DFT results

cubic Mg2Ni (Fm-3m); MACE-MPA-0 (machine-learned potential); cell volume per atom: 19.6 Å³ per atom; vs experiment: Mg2Ni (P6222): volume = 17.25 Å³/atom (diffraction)
hexagonal hafnium orthosilicate (HfSiO4) (P-6m2), +2% biaxial strain in the (10-10) plane; DFT (PBEsol); cell volume per atom: 23.3 Å³ per atom; vs experiment: unstrained HfSiO4 (I41/amd): volume = 10.73 Å³/atom (diffraction)